Rh4Sc4Y5(101) surface in I4/m (11.8 Å film) was studied in HSE06, where its WF equals 3.06 eV.

Measurements on undoped Cs2SnCl6 (vacancy-ordered double perovskite, Fm-3m) find a band gap of 3.9 eV. Within HSE06, a neutral vacancy on the Cl sublattice in cesium hexachlorostannate in P-3m1 (27-atom cell) is found to have a calculated widest band gap in the vicinity of the Fermi level of 2.210 eV, a calculated gap between the highest occupied and lowest unoccupied levels of 1.208 eV, a total magnetization of the cell of 1 μB and a max. atomic spin moment ms of 0.248 μB.

Within r2SCAN, aluminum niobate in C2/c is found to have a Debye temperature from elastic constants of 649.4 K.

Al2Ga5P3Sb4 in Cm was studied in HISS+SOC, where its calculated widest band gap in the vicinity of the Fermi level equals 0.240 eV and its calculated gap between the highest occupied and lowest unoccupied levels equals 0.240 eV.

Within HISS, AuK2Cs3As2(11-20) surface in R-3m (14.9 Å film) (remark: doubtful: it includes the strain energy of another functional's geometry) is found to have a surface formation energy of 0.31 J/m².

Within PBEsol, a film, in (110) orientation, of In4ZnCa5 (about 8 Å thick, with Cd for the outermost In) is found to have a mean distance to the closest neighbouring atom of 3.182 Å, a vertical distance between the top and bottom atoms of 5.480 Å and a first-neighbor distance from a substitutional site to the film's host atoms of 3.181 Å.

Within rVV10, TiHf2S2Se4 in P-1 is found to have a volume per atom of 23.8 Å³/atom.

Within HSE06, lanthanum(III) selenide(001) surface in P21/m (8.4 Å film) is found to have an ionization potential of 4.41 eV.

Measurements on HgTe (F-43m) find a Poisson's ratio of 0.344 (isotropic average of measured elastic constants), a longitudinal speed of sound of 2.76 km/s (298 K) and a Debye temperature of 138 K. Within PET-OMAD-S (machine-learned potential), wurtzite mercury telluride is found to have a c44 of 8.95 GPa, a ν (Hill average) of 0.378, a polycrystalline longitudinal elastic wave velocity vl of 2.550 km/s, an aggregate shear-wave velocity VS of 1.128 km/s and a Debye temperature from elastic constants of 116.3 K.

LaAu2Zn2 in I4/mmm was studied in r2SCAN+SOC, where its N(E) within ~0.4 eV of EF equals 0.528 states/eV per atom.

Within PBEsol, IrLiCs2Br6 in P-3m1 is found to have a volume per atom of 30.7 Å³/atom.

Within r2SCAN, a neutral Zn vacancy (site 3 of 4) in Mg3Zn8Sn in P3m1 (36-atom cell) is found to have a N(E) within ~0.4 eV of EF of 0.299 states/eV per atom.

Within MS0, tin disulfide in I-42d is found to have a volume per atom of 29.6 Å³/atom.

Within r2SCAN, Ga-site Al in GaZnMn2 in P4/mmm (1 in 8) is found to have a N(E) within ~0.4 eV of EF of 0.551 states/eV per atom, a spin polarization near the Fermi level of -36.02 %, a total magnetization of the cell of 50.25 μB and a max. atomic spin moment ms of 3.371 μB.

Within LDA, GaAl4N3As2 in P1 (remark: doubtful: it includes the strain energy of another functional's geometry) is found to have a mixing energy relative to Ga5N3As2 and Al5N3As2 in the C2 structure of 20.06 meV/atom.

Sb2TeSe4 in C2/m was studied in SevenNet-l3i5+D3(BJ) (machine-learned potential), where its formation enthalpy equals -0.11 eV atom⁻¹.

Within r2SCAN, W3VCN3 in P3m1 is found to have a formation enthalpy of -0.44 eV atom⁻¹.

Se substituting for P (site 1 of 2) in La5P4S in C2/m (1 in 12) was studied in PBEsol, where its N(E) within ~0.4 eV of EF equals 0.278 states/eV per atom.

TcSrO3(110) surface in C2/m (10.4 Å film) was studied in vdW-DF3-opt1 (remark: doubtful: it includes the strain energy of another functional's geometry), where its surface formation energy equals 0.95 J/m².

A neutral vacancy on the K sublattice in potassium magnesium chloride in P4/mbm (40-atom cell) was studied in LDA, where its calculated widest band gap in the vicinity of the Fermi level equals 4.282 eV and its calculated gap between the highest occupied and lowest unoccupied levels equals 0.000 eV.

Within HSE06, V2NiMnO7 in C2 (remark: not the ground state; doubtful: it relaxed to a cell whose proportions differ from the given one's by over 8%) is found to have a magnetic moment per atom of 0.64 Bohr magnetons per atom.

A sheet of ScTaS4 in P2/m (2 layers) was studied in sX-LDA (remark: doubtful: this k-mesh is coarse for a metal), where its electron affinity χ equals 6.29 eV.

Within PBEsol, Sn3TeO4Br2 in Amm2 is found to have a volume per atom of 18.8 Å³/atom.

MnCoCuNi in Pmmm was studied in r2SCAN, where its magnetic moment per atom equals 1.57 Bohr magnetons per atom.

Within PBEsol, BiIn2Au3 in Cmcm is found to have a unit-cell edge length a of 12.96 Å, a lattice constant b of 7.668 Å, a c-axis length of 5.549 Å, a density of 12.40 g/cm3, a mean distance to the closest neighbouring atom of 2.816 Å and a shortest interatomic contact of 2.774 Å.

Within PBEsol, Sb-site Ge (site 3 of 4) in Al2GaIn3Sb6 in Pmm2 (1 in 24) (remark: doubtful) is found to have a substitution energy E_sub of 0.56 eV.

Ti-site Hf in L12 titanium trialuminide (1 in 8) was studied in AM05, where its N(E) within ~0.4 eV of EF equals 0.547 states/eV per atom.

Within r2SCAN, Au substituting for Ni (site 4 of 4) in Ni9Sn2Sb in P4/mmm (1 in 36) is found to have a substitution energy E_sub of 0.88 eV.

HgCaSrP2(110) surface in Cmc21 (12.3 Å film) was studied in vdW-DF-C09, where its ionization potential equals 2.82 eV.

Within PBEsol, Ta-site Mo in TaTiMg in P4/nmm (1 in 8) is found to have a substitution energy E_sub of -0.33 eV.

Within BLYP, Ga2V3TaC2(11-20) surface in P3m1 (7.4 Å film) is found to have a WF of 3.17 eV.

Within PET-MAD-S 1.6+D3(BJ) (machine-learned potential), a neutral Te vacancy (site 5 of 9) in Bi5SbTe9 in P3m1 (45-atom cell, from the pure elements) is found to have a formation enthalpy of 2.13 eV.